Calculated properties

Q: What does DFT-LDA give for the neutral Ag vacancy in wurtz-stannite AgCd2GaSe4 (32-atom cell, chemical potentials of the pure elements) (remark: doubtful: it includes the strain energy of another functional's geometry)?
A: The E_f is 1.23 eV.

Q: What does GGA-PBEsol give for Ge substituting for Fe (next to 8 Fe) in D03 Fe3Ga (16.7% Ge doping)?
A: The unit-cell parameter a is 5.641 angstrom, the avg. dopant–NN distance (8 neighbors) is 2.444 angstrom and the relative variation of the volume per atom is -1.288 %.

Task: estimate the SCAN+rVV10 result for Sc6BSe5 (space group C2/m).
Answer: average DOS within approximately ±0.4 eV of the Fermi level 0.430 states/eV per atom

Q: What does MN12-SX give for the neutral Ge self-interstitial in SiGe (space group Amm2) (32-atom supercell at +1.5% (10-10) epitaxial strain)?
A: The calculated widest DOS gap near the Fermi level E_F is 0.218 eV and the calculated ε(lowest unoccupied) − ε(highest occupied) is 0.218 eV.
As measured, Si0.5Ge0.5 (alloy, amorphous) has an optical gap of 1.45 eV (film, hydrogenated a-Si,Ge:H, about 50 at.% Ge, glow discharge, Tauc plot).

Task: estimate the r²SCAN result for CoNiSi (space group Pnma).
Answer: formation energy from the elements -0.39 eV/atom

Task: estimate the HSE result for the neutral Ga vacancy (4-fold site) in CaAg2Ga2 (space group P4/nmm) (30-atom cell, chemical potentials of the pure elements) (remark: doubtful: it includes the strain energy of another functional's geometry).
Answer: E_f 0.76 eV

Q: What does GGA-PBEsol give for Mo8C3P (space group P422)?
A: The formation energy from the elements is 0.04 eV/atom.

Q: What does OFR2 give for Mn substituting for Co (site 5 of 7) in Co7Ni2Cu (space group P3m1) (14.3% Mn doping)?
A: The average DOS within approximately ±0.4 eV of the Fermi level is 0.976 states/eV per atom, the degree of spin polarisation around E_F is -35.91 %, the total spin magnetic moment of the cell is 10.75 Bohr magnetons and the maximum local spin moment is 1.697 Bohr magnetons.

Task: estimate the r2SCAN+D3(BJ) result for BaAgF6 (space group C2/m).
Answer: average DOS within approximately ±0.2 eV of the Fermi level 0.399 states/eV per atom

Task: estimate the GGA-PBEsol result for Pb2SeO4F2 (space group C2/c).
Answer: formation energy from the elements -1.44 eV/atom

Q: What does r²SCAN give for 2H delafossite AgAlO2?
A: The average volume per atom is 11.0 Å³ per atom.
When it is measured, the volume is 11.09 Å³/atom (diffraction).

Q: What does PET-OMAD-S+D3(BJ) (machine-learned potential) give for Cu substituting for Mo in Chevrel-phase Mo3Te4 (1/12 substitution)?
A: The substitution energy E_sub is 1.18 eV.

Q: What does r2SCAN+D4 give for Cu substituting for Zn (next to 4 S) in Mg2Zn2S3Se (space group R3m) (1/8 substitution)?
A: The total spin magnetic moment of the cell is 1 Bohr magnetons and the maximum local spin moment is 0.413 Bohr magnetons.

Task: estimate the r²SCAN result for MoRu2Al (space group P4/mmm).
Answer: calculated bandgap energy 0.00 eV

Task: estimate the GGA-PBEsol result for Li substituting for Au in L10 AuCu (1/16 substitution).
Answer: substitution energy E_sub -0.42 eV

Task: estimate the rigid-ion Morse (force field) result for TiSnSi2O8 (space group Pmmm).
Answer: bulk elastic modulus 262 GPa

Q: What does GGA-PBEsol give for the neutral Cl vacancy in RbMgBiCl6 (space group P312) (27-atom cell, chemical potentials of the pure elements)?
A: The E_f is 2.99 eV.

Q: What does r²SCAN give for As substituting for S in Be2SSe (space group P-4m2) (6.25% As doping)?
A: The unit-cell parameter a is 3.563 angstrom, the c is 5.001 angstrom, the avg. dopant–NN distance (4 neighbors) is 2.242 angstrom and the relative variation of the volume per atom is 0.640 %.

Task: estimate the GGA-PBEsol result for Zn substituting for Mg in MgZr2In (space group P4/mmm) (1/8 substitution).
Answer: substitution energy E_sub -0.34 eV

Task: estimate the PBEsol+DMFT result for Ti substituting for Mn in purpurite (MnPO4) (12.5% Ti doping) (remark: not the ground state).
Answer: largest screened d-shell local moment in the paramagnetic phase 4.763 Bohr magnetons and largest instantaneous d-shell magnetic moment 4.786 Bohr magnetons

Task: estimate the r²SCAN result for a neutral P-on-Al antisite in Ga2AlBP4 (space group P3m1) (32-atom host supercell).
Answer: mean outward relaxation of the nearest neighbours around the defect -0.001 angstrom and max. displacement of host atoms 0.186 angstrom

Task: estimate the GGA-PBEsol result for vacancy-ordered double perovskite Cs2PtI6.
Answer: calculated widest DOS gap near the Fermi level E_F 1.085 eV and calculated ε(lowest unoccupied) − ε(highest occupied) 0.357 eV
Experimentally, it has an optical gap of 1.3 eV (powder, UV-vis-NIR with integrating sphere).

Task: estimate the r²SCAN result for CeTi2O6 (space group P-31m).
Answer: formation energy from the elements -3.42 eV/atom
Experimentally, CeTi2O6 (C2/m) has a formation enthalpy of -2949 kJ/mol (298 K, oxide melt drop solution calorimetry).

Task: estimate the HSE result for Ca2ZrO4(010) surface (space group Pbam) (14.7 Å thick).
Answer: calculated bandgap energy 4.66 eV